compound & symmetry & case & theory & remark & highest zone-center phonon [cm-1] & measured \\
\hline
NaTlSb$_{2}$Se$_{4}$ & C2/m, monoclinic & uniaxially strained by +2% along [001] & PBEsol & without LO-TO splitting & 176 & - \\
PbCdSe$_{2}$ & R$\bar{3}$m, rhombohedral & - & SevenNet-l3i5 (machine-learned potential) & without LO-TO splitting & 149 & - \\
MgZnSi2O6 & R3 & - & MACE-MPA-0 (machine-learned potential) & without LO-TO splitting & 750 & - \\
trigonal Te & - & - & CHGNet 0.3.0+D3(BJ) (machine-learned potential) & without LO-TO splitting & 125 & highest zone-centre phonon 142 cm⁻¹ (Raman) \\
δ-TaN & Fm-3m & - & r2SCAN & without LO-TO splitting & 376 & - \\
Sb$_{4}$GaAlAs$_{6}$ & P3m1, trigonal & - & MACE-MPA-0 (machine-learned potential) & without LO-TO splitting & 358 & - \\
cubic Li$_{3}$Bi & - & (001) in-plane biaxial strain of +2.4% & PBE & without LO-TO splitting & 325 & - \\
Bi$_{3}$Sb & Pm, monoclinic & - & LDA & without LO-TO splitting & 121 & - \\
galena (PbS) & Fm$\bar{3}$m, cubic & +1.2% [001]/[110] shear strain & optB86b-vdW & without LO-TO splitting & 85 & unstrained PbS (Fm-3m): highest zone-centre phonon 65 cm⁻¹ (at 300 K) \\
TaZrN$_{2}$ & P3m1, trigonal & - & MACE-MPA-0 (machine-learned potential) & doubtful: it relaxed to a cell whose proportions differ from the given one's by over 8%; without LO-TO splitting & 417 & - \\
Ca$_{3}$PI$_{3}$ & Pm$\bar{3}$m, cubic & - & PBE & without LO-TO splitting & 186 & - \\
ordered GaSe$_{0.5}$S$_{0.5}$ & P$\bar{6}$m2, hexagonal & - & PBE+D3(BJ) & without LO-TO splitting & 340 & GaSe0.5S0.5 (alloy, layered hexagonal, P63/mmc): highest zone-centre phonon 340 cm⁻¹ (Raman spectroscopy) \\